{"compound": "perovskite barium zirconium sulfide", "space_group": "Pnma", "method": "DFT-PBEsol", "unit-cell parameter a [Å]": 7.082, "b-axis length [Å]": 9.934, "c-axis lattice parameter [Å]": 6.949, "volumetric mass density [g/cm^3]": 4.412, "mean nearest-neighbour distance [Å]": 2.648, "shortest Ba nearest-neighbour distance [Å]": 3.141, "experiment": "a = 7.064, b = 9.984, c = 7.022 Å (powder X-ray diffraction, on the paper's own axes)"}
{"compound": "L10 iron platinum", "system": "-0.5% isotropic strain within the (001) plane", "method": "DFT-PBE", "remark": "without LO-TO splitting", "maximum zone-center phonon frequency (no LO-TO splitting) [1/cm]": 232}
{"compound": "Hf3N6Ta2Zr", "space_group": "C2", "system": "uniaxial strain ε = +2.4% along [001]", "method": "PET-OMAD-S (machine-learned potential)", "E_strain [meV/atom]": 6.358, "tension-positive uniaxial stress [GPa]": 7.583}
{"compound": "BiS6Sb3", "system": "nanosheet", "method": "r2SCAN+rVV10", "ionization potential (IP) [eV]": 6.01}